Calculated properties

According to GAM, CaAg2Ge2 [Fmmm] has a cell volume per atom of 22.3 Å³ per atom. When CaAg2Ge2 (I4/mmm) is measured, the volume is 20.49 Å³/atom (diffraction).
According to PET-MAD-S 1.6 (machine-learned potential), Hf5GaN4 [I4/m] (at p = 6 GPa) has a cell volume per atom of 12.8 Å³ per atom.
According to r2SCAN-L, LaAg2GeSi [I4mm] ((001)-plane biaxial strain: +1.2%) has a cell volume per atom of 20.8 Å³ per atom.
According to PET-MAD-S 1.6 (machine-learned potential), Ga3Al3N5As [P3m1] has a cell volume per atom of 12.4 Å³ per atom.
At the PET-OMat-S (machine-learned potential) level, Au2SnInSb [P3m1] shows a cell volume per atom of 25.2 Å³ per atom.
According to SG4, CdSc2Ag [P4/mmm] has a cell volume per atom of 20.4 Å³ per atom.
At the r²SCAN level, RbCdSbF6 [P312] shows a cell volume per atom of 20.2 Å³ per atom.
According to GGA-PBEsol, NiAl4 [R-3m] has a cell volume per atom of 14.6 Å³ per atom.
At the GGA-PBEsol level, Cd2YSnN [P4/mmm] shows a cell volume per atom of 19.8 Å³ per atom.
At the GGA-PBEsol level, TiNbAl4 [F-43m] shows a cell volume per atom of 15.6 Å³ per atom.
According to HSE03, CoCu2Ni [C2/m] (remark: doubtful) has a cell volume per atom of 11.8 Å³ per atom.
At the r2SCAN+D3(BJ) level, YScO2 [R-3m] shows a cell volume per atom of 16.5 Å³ per atom.